Calculated properties

We ran PBEsol on Ca substituting for K (12-fold site) in K4Ru2OCl10 in I4/mmm (25% Ca) and found that its c-axis length is 16.91 Å and its change in average atomic volume is -1.243 %.
We ran r2SCAN on YbAgBi in P6_3mc and found that its c-axis length is 7.711 Å. In the lab, YbAgBi (P63mc) shows a = 4.806, c = 7.776 Å (powder XRD).